DFT results

| formula | space group | system | functional | remark | result | experimental value |
|---|---|---|---|---|---|---|
| CrFeSeTe | P3m1 | - | MACE-MPA-0 (machine-learned potential) | - | bulk modulus 48 GPa | - |
| SnPtS2Se2 | P2/m | - | PBE+D3(BJ) | - | lattice constant a 5.424 Å; lattice constant b 3.734 Å; lattice constant c 6.403 Å | - |
| Li3Ag3Sn2 | Pmmm | - | PW91 | - | density of states within about 0.4 eV of the Fermi level 0.319 states/eV per atom | - |
| Ba2MnSnO6 | P-3m1 | - | GGA-PBE | - | net moment 0.30 μB/atom | - |
| GeSi5 | P2/m | neutral point defect V(Si) (site 3 of 5), in the silicon-rich limit, using a cell of 24 atoms | GGA-PBE | doubtful: the cell, or its vacuum, may be too small for this result | defect formation energy 2.93 eV | - |
| InTe | I4/mcm | (1 0 1) surface, 10.8 Å thick | WC | doubtful: it includes the strain energy of another functional's geometry | surface energy 0.48 J/m2 | - |
| Ruddlesden–Popper Sr3Ti2O7 | I4/mmm | - | GGA-PBEsol | - | lattice constant a 3.890 Å; lattice constant c 20.25 Å | a = 3.9, c = 20.4 Å (Ruddlesden-Popper) |
| Ba2LaTaO6 | C2/m | (0 1 0) surface, 9.1 Å thick | HSE06@PBE | - | calculated smallest direct gap 3.593 eV | - |
| NbWGe2Si2 | Cm | - | PET-OMAD-S (machine-learned potential) | - | energy of formation -0.34 eV/atom | - |
| ZrVSi2 | Pmn2_1 | (1 0 0) surface, 7.3 Å thick | GGA-PBE | - | work function 3.91 eV | - |
| Ga4P2AsSb | P3m1 | - | MACE-MPA-0 (machine-learned potential) | - | bulk modulus 65 GPa | - |
| GaAl3N4 | P-43m | - | GGA-PBEsol | - | lattice constant a 4.407 Å; density 4.011 g/cm³; mean distance to the nearest neighbour 1.902 Å; mean distance from Ga to its 4 nearest neighbours 1.948 Å | - |
| ZnTe | - | (1 1 0) surface, 8.6 Å thick | PBE0@PBE | - | calculated smallest direct gap 3.451 eV | bulk ZnTe (F-43m): band gap = 2.26 eV |
| In2BSb3 | Imm2 | - | GGA-PBEsol | - | volume 28.1 Å³/atom | - |
| ZnSiN2 | P3m1 | (11-20) surface, 13.8 Å thick | GGA-PBEsol | doubtful: it includes the strain energy of another functional's geometry | surface energy 1.30 J/m2 | - |
| Cs2SnBr3I3 | Fmm2 | - | PET-OMAD-S (machine-learned potential) | - | energy of formation -1.23 eV/atom | - |
| Nb2STeSe2 | - | sheet | optB86b-vdW | - | work function 5.48 eV | - |
| Ga2AlP3 | P3m1 | neutral point defect V(P) (site 4 of 6), simulation box of 36 atoms | GGA-PBEsol | doubtful | net spin moment of the cell 0.250 μB; largest spin moment on one atom 0.023 μB | - |
| Bi2BrCl2I3 | - | sheet | HSE06@PBE | doubtful | ionization energy 7.33 eV | - |
| calcite-type AlBO3 | R-3c, #167 | substitutional Zn on the B site, 1 out of 8 | GGA-PBE | - | substitution energy 6.29 eV | - |
| PdNiGe | P4/nmm | (0 0 1) surface, 12.4 Å thick | GGA-PBEsol | - | surface energy 1.28 J/m2 | - |
| Sn3Si7C2 | Cm | - | r²SCAN | - | mean distance from Sn to its nearest neighbour 2.414 Å | - |
| TiPtGe2 | Pmn2_1 | - | PET-MAD-S 1.6 (machine-learned potential) | - | energy of formation -0.48 eV/atom | - |
| ZrTa2C3 | Immm | (001) surface, 4.8 Å film | GGA-PBE | - | work function 4.29 eV | - |
| HfN | Fm-3m | point defect Sn(Hf), substitution level 1/16 | DFT-LDA | - | density of states within about 0.4 eV of the Fermi level 0.292 states/eV per atom | - |
| TaSi3C4 | Cm | neutral point defect V(Si) (site 3 of 3), simulation box of 24 atoms | r²SCAN | - | largest shift of a host atom 2.849 Å | - |
| ZrTaC2 | P4/mmm | neutral point defect V(Zr), supercell size: 32 atoms, reference: pure elements | GGA-PBE | - | defect formation energy 6.53 eV | - |
| NiCu3 | Pmmm | (110) surface, 8.3 Å film | GGA-PBEsol | doubtful: it includes the strain energy of another functional's geometry | surface energy 2.19 J/m2 | - |
| Ta3Nb3HgSn | R3 | - | RPBE | doubtful: it includes the strain energy of another functional's geometry | energy of formation 0.11 eV/atom | - |
| YScInN3 | P3m1 | neutral point defect Y(In), supercell size: 24 atoms, reference: pure elements | GGA-PBE | doubtful: it includes the strain energy of another functional's geometry | defect formation energy -3.69 eV | - |
| zinc-blende AlN | - | - | PET-OMat-S (machine-learned potential) | - | volume 10.7 Å³/atom | AlN (P63mc): volume = 10.43 Å³/atom (diffraction) |
| Si2N2O | Cmc21 | (010) surface, 5.5 Å film | HSE | - | electron affinity 3.21 eV | - |